DFT results

With r²SCAN+U ΔSCF, scaled to measurement, we obtain for Li2LuSiN3 (C2/m) an estimated energy of the first Ce³⁺ 4f–5d absorption band of 2.16 eV.
With PBEsol ΔSCF, scaled to measurement, we obtain for Sr$_3$CaZrO$_6$ (R$\bar{3}$c, #167) an estimated energy of the first Ce³⁺ 4f–5d absorption band of 2.02 eV.